GdCu2Si2 (space group I4/mmm) by r²SCAN -> maximum local spin magnetic moment μ_spin within a sphere 7.08 Bohr magnetons [experimental value: ordered moment = 7.2 μB (polycrystal, for Gd, 2 K, neutron powder diffraction)]